Simulation summary

[DFT (PBEsol)] ZnCsBr3 (No. 194) (remark: without LO-TO splitting): top optical phonon = 199 cm⁻¹
[GFN1-xTB (tight binding)] rocksalt AgBr, (111) biaxial strain, ε = +1% (remark: without LO-TO splitting): top optical phonon = 65 cm⁻¹ [measured: unstrained AgBr (Fm-3m): highest zone-centre phonon = 79 cm⁻¹ (290 K, far-infrared reflection)]
[GFN1-xTB (tight binding)] Si2GeN4 (No. 11), uniaxial [010] strain of +2% (remark: without LO-TO splitting): top optical phonon = 853 cm⁻¹
[rVV10] Zr4SeTe7 (P3m1) (remark: without LO-TO splitting): top optical phonon = 214 cm⁻¹
[r2SCAN meta-GGA] Ag2La (No. 191) (remark: without LO-TO splitting): top optical phonon = 149 cm⁻¹
[rev-vdW-DF2] Sb2Se2Te, two-dimensional (2D) nanosheet, biaxial in-plane strain ε = +4.5% (remark: without LO-TO splitting): top optical phonon = 173 cm⁻¹
[vdW-DF-cx] ordered In0.5Ga0.5S (No. 160) (remark: without LO-TO splitting): top optical phonon = 327 cm⁻¹
[PET-OMat-S (machine-learned potential)] CoCl2, sheet, +1.2% biaxial strain in its plane (remark: without LO-TO splitting): top optical phonon = 241 cm⁻¹